Simulation summary

Crystal  Symmetry  Case  Method  Result  measured
AlB4N5  I-4  -  PET-MAD-S 1.6 (machine-learned potential)  elastic tensor component C44 329.9 GPa; ν (Hill average) 0.198; hardness (Vickers, empirical estimate) 41.24 GPa; isotropic aggregate VP 14.40 km/s; transverse acoustic velocity vT in polycrystalline form 8.838 km/s; θD from the mean sound velocity 1544 K  -
Al2Co5Zr  R-3m  -  MACE-MPA-0 (machine-learned potential)  elastic tensor component C44 55.65 GPa; ν (Hill average) 0.347; isotropic aggregate VP 6.313 km/s; transverse acoustic velocity vT in polycrystalline form 3.059 km/s; θD from the mean sound velocity 438.3 K  -
CsCl-type AlPd  -  at the lattice parameters of PdGa  HSE06  elastic tensor component C44 73.83 GPa; ν (Hill average) 0.336; isotropic aggregate VP 5.293 km/s; transverse acoustic velocity vT in polycrystalline form 2.629 km/s; θD from the mean sound velocity 358.6 K  -
Ni2TaIn  P4/mmm  at the lattice parameters of AlTaNi2  HSE06  elastic tensor component C44 144.6 GPa  -
ScBaSiF  P4/nmm  -  PBEsol  elastic tensor component C44 22.47 GPa; ν (Hill average) 0.273; isotropic aggregate VP 4.412 km/s; transverse acoustic velocity vT in polycrystalline form 2.465 km/s; θD from the mean sound velocity 281.7 K  -
PtAu7  I4/mmm  -  EAM (force field)  elastic tensor component C44 41.68 GPa; ν (Hill average) 0.420; isotropic aggregate VP 3.256 km/s; transverse acoustic velocity vT in polycrystalline form 1.207 km/s; θD from the mean sound velocity 159.6 K  -
nickel disilicide  Fm-3m  -  LDA  elastic tensor component C44 78.86 GPa; ν (Hill average) 0.352; isotropic aggregate VP 6.923 km/s; transverse acoustic velocity vT in polycrystalline form 3.305 km/s; θD from the mean sound velocity 473.4 K  -
HgPb2SeTe2  I4/mmm  -  PET-OMat-S (machine-learned potential)  elastic tensor component C44 11.84 GPa; ν (Hill average) 0.277; isotropic aggregate VP 2.619 km/s; transverse acoustic velocity vT in polycrystalline form 1.455 km/s; θD from the mean sound velocity 150.8 K  -
CdHgTiSe4  I-4  -  PET-MAD-S 1.6 (machine-learned potential)  elastic tensor component C44 16.29 GPa; ν (Hill average) 0.300; isotropic aggregate VP 2.816 km/s; transverse acoustic velocity vT in polycrystalline form 1.505 km/s; θD from the mean sound velocity 164.7 K  -
Ga2In4PtLa  P4/mmm  -  SevenNet-0 (machine-learned potential)  elastic tensor component C44 9.96 GPa; ν (Hill average) 0.420; isotropic aggregate VP 3.154 km/s; transverse acoustic velocity vT in polycrystalline form 1.171 km/s; θD from the mean sound velocity 138.1 K  -
Sn2Ag2YCa  P-3m1  -  PET-MAD-S 1.6 (machine-learned potential)  elastic tensor component C44 29.14 GPa; ν (Hill average) 0.236; isotropic aggregate VP 3.841 km/s; transverse acoustic velocity vT in polycrystalline form 2.257 km/s; θD from the mean sound velocity 257.1 K  -
Si  P43212  -  Tersoff (force field)  elastic tensor component C44 33.16 GPa; ν (Hill average) 0.257; hardness (Vickers, empirical estimate) 4.680 GPa; isotropic aggregate VP 6.235 km/s; transverse acoustic velocity vT in polycrystalline form 3.566 km/s; θD from the mean sound velocity 441.1 K  Si (Fd-3m): Poisson's ratio 0.23 (substrate, approximate), Vickers hardness 12 GPa, longitudinal speed of sound 9.04 km/s, transverse speed of sound 5.84 km/s (approximate); Si (phase not stated): Debye temperature 645 K (low temperature limit)
FeBaSO6  P312  -  r²SCAN  elastic tensor component C44 42.00 GPa; largest local spin magnetic moment μ_spin 1.798 Bohr magnetons; ν (Hill average) 0.303; isotropic aggregate VP 6.558 km/s; transverse acoustic velocity vT in polycrystalline form 3.485 km/s; θD from the mean sound velocity 498.8 K  -
Cr2Hf3C2N3  I4mm  -  PET-OMat-S (machine-learned potential)  elastic tensor component C44 107.0 GPa; ν (Hill average) 0.255; isotropic aggregate VP 6.246 km/s; transverse acoustic velocity vT in polycrystalline form 3.583 km/s; θD from the mean sound velocity 531.8 K  -
Nb3WC2N2  P3m1  -  PET-OMat-S (machine-learned potential)  elastic tensor component C44 145.7 GPa; ν (Hill average) 0.288; isotropic aggregate VP 7.306 km/s; transverse acoustic velocity vT in polycrystalline form 3.988 km/s; θD from the mean sound velocity 596.8 K  -
Al3Ir3Si  R-3m  at the lattice parameters of Co3Al3Si  PET-OMat-S (machine-learned potential)  elastic tensor component C44 145.4 GPa; ν (Hill average) 0.331; isotropic aggregate VP 7.073 km/s; transverse acoustic velocity vT in polycrystalline form 3.552 km/s; θD from the mean sound velocity 508.8 K  -